Calculated properties

* AgTiZr in I4mm: DFT-PBEsol volume 19 Å³/atom
* LaBa3O4 in C2/m, -1.5% (001) biaxial strain: SevenNet-0 (machine-learned potential) volume 21 Å³/atom
* SnB2O3Cl2 in P31m: SCAN+rVV10 volume 13 Å³/atom
* HfS in I41md: HISS volume 17 Å³/atom
* ordered Zr0.5Hf0.5NbN2 in P3m1: rVV10 volume 12 Å³/atom
* PbGe2Te3 in Cm: PET-OMat-S (machine-learned potential) volume 31 Å³/atom
* ordered Cd0.2Zn0.8S0.8Te0.2 in R3m: DFT-r2SCAN volume 22 Å³/atom
* AlV2 in Cmcm, +1% (010) biaxial strain: PET-MAD-S 1.6 (machine-learned potential) volume 14 Å³/atom
* CuNb5 in Cmmm: DFT-PBEsol volume 17 Å³/atom
* ordered Sn0.2Si0.8C in I-4m2: PET-OMAD-S (machine-learned potential) volume 11 Å³/atom
* SnNi2MnSc2 in P-3m1: DFT-r2SCAN volume 16 Å³/atom
* zinc-blende SrO: r²SCAN+D3(BJ) volume 22 Å³/atom; vs experiment: SrO (Fm-3m): volume 17.19 Å³/atom (298 K, diffraction)
* Cu3V in Pm-3m: optB88-vdW volume 13 Å³/atom
* MgScNO in P4/mmm, +1.2% uniaxial strain along [001]: DFT-PBEsol volume 11 Å³/atom
* ordered Sr0.5Ca0.5TiO3 in R3: MACE-MPA-0 (machine-learned potential) volume 13 Å³/atom
* Hf3Pt3Ge2C in I-4m2: PBEsol0 volume 18 Å³/atom